| crystal | symmetry | system | expt. | functional | remark | result |
|---|---|---|---|---|---|---|
| ScIn<sub>3</sub>Ti<sub>2</sub>Se<sub>10</sub> (10-1) | C2/m, monoclinic | - | - | r²SCAN+rVV10 | - | surface energy 0.45 J/m² |
| Ti<sub>3</sub>Be<sub>4</sub>C<sub>5</sub> | R-3m, rhombohedral | - | - | r2SCAN | - | volume 8.5 Å³ per atom |
| AgThPa<sub>2</sub>N<sub>5</sub> | R3m, rhombohedral | - | - | r2SCAN | - | shear modulus 35 GPa; Young's modulus 98 GPa |
| Li2ThP2 | P-3m1 | - | - | r²SCAN+rVV10 | - | volume 20.6 Å³ per atom |
| LiAlSb<sub>4</sub>O<sub>8</sub> | P-4b2, tetragonal | - | - | r2SCAN | - | formation energy -1.85 eV per atom |
| Lu<sub>2</sub>O<sub>3</sub> | R-3c, rhombohedral | gap: HSE06, wavelength: 1030, thickness: 500 | Lu2O3 (C, Ia-3): refractive index = 1.927 (at 589 nm) | an independent-particle absorption spectrum (r²SCAN, shifted to HSE06's gap) | - | computed height of the onset of absorption above the band gap 0.06 eV; refractive index at 1030 nm 1.96; birefringence at 1030 nm 0.045 |
| Lu2Li3RbO5 (010) | Cmcm, No. 63 | - | - | r2SCAN | - | surface energy 0.82 J/m² |
| Zn<sub>2</sub>AuAlSe<sub>4</sub> | I-42m, tetragonal | - | - | r2SCAN | - | computed band gap 1.18 eV |
| BeAl<sub>2</sub>SiN<sub>4</sub> | I-42m, tetragonal | temperature: 300, grain: 20 | - | r2SCAN | - | lattice thermal conductivity along c at 300 K by the Boltzmann equation in r2SCAN 118.95 W/(m K) |
| CuSi<sub>4</sub>O<sub>8</sub>N<sub>2</sub>Cl | P2<sub>1</sub>/m, monoclinic | - | - | r²SCAN+rVV10 | - | net magnetic moment 0.00 μB per atom |
| BaGeTeO<sub>6</sub> | P312, trigonal | - | - | HSE06 | - | computed least direct gap 5.19 eV |
| Pb<sub>2</sub>GeO<sub>6</sub> | P4<sub>2</sub>/mnm, tetragonal | - | - | HSE06 | - | computed least direct gap 0.66 eV; computed band gap with spin-orbit coupling 0.70 eV |
| BeGaAsTe | P3m1, trigonal | - | - | r2SCAN | - | electronic permittivity 8.92 |
| FeSeS | Pbca | - | - | r²SCAN+rVV10 | - | density 6.32 g/cm³; energy above competing phases 51 meV/atom; cohesive energy 3.97 eV/atom |
| Sr4LaBiTe4 | I4/m | - | - | r2SCAN | - | bulk modulus 37 GPa |
| YTe<sub>3</sub> | Cmcm, orthorhombic | - | - | G0W0 from r²SCAN | - | lifetime of electrons at 2 eV by G0W0 17.2 fs; inelastic mean free path of electrons at 2 eV by G0W0 11.1 nm; inelastic mean free path of electrons at 5 eV by G0W0 2.1 nm; lifetime of holes at 2 eV by G0W0 7.6 fs; inelastic mean free path of holes at 2 eV by G0W0 3.2 nm |
| SOF<sub>2</sub> | Pmn2<sub>1</sub>, orthorhombic | - | - | r²SCAN+rVV10 | - | volume 16.1 Å³ per atom |
| cubic BAs | F-43m | - | band gap = 1.82 eV (cubic (zinc blende), single crystal, 300 K, UV-visible absorption) | QSGW | - | computed band gap 2.23 eV |
| TiCo<sub>4</sub>BeGa<sub>2</sub> | P4/mmm, tetragonal | - | - | r2SCAN | - | net magnetic moment 0.00 μB per atom |
| h-BN | P63/mmc | - | - | r²SCAN+rVV10 | - | lattice thermal conductivity in its best direction at 300 K by the Boltzmann equation in r2SCAN 286.99 W/(m K) |
| Cs<sub>2</sub>Tl<sub>8</sub>Al<sub>10</sub>HfGe<sub>9</sub>O<sub>40</sub> | P-4, tetragonal | - | - | HSE06 | without LO-TO splitting | highest zone-center phonon frequency 968 cm⁻¹ |
| KY<sub>4</sub>Bi<sub>2</sub>Te<sub>3</sub> | R-3m, rhombohedral | - | - | r²SCAN+rVV10 | - | computed band gap 0.00 eV |
| ZrRuZnSn | F-43m, cubic | - | - | r²SCAN+rVV10 | - | density 9.20 g/cm³; cohesive energy 4.80 eV/atom |
| MgBeMn<sub>2</sub>Al<sub>4</sub>Mo<sub>3</sub>O<sub>16</sub> | P3m1, trigonal | temperature: 300 | - | HSE06 | - | share of the heat-carrying phonons' scattering that is by four-phonon collisions at 300 K by the Boltzmann equation in HSE06 3.0 %; free path beyond which half of the heat is carried at 300 K by the Boltzmann equation in HSE06 108.7 nm |